Calculated properties

Calculations on B2 FeCo with r²SCAN+rVV10 yield an atomic volume of 11 Å³ per atom. In experiments on it, the volume is 11.66 Å³/atom (diffraction).
With r2SCAN, we obtain for La3Re2O10 in C2/m an atomic volume of 13 Å³ per atom. In the lab, La3Re2O10 (C2/m) shows a volume of 13.31 Å³/atom (diffraction).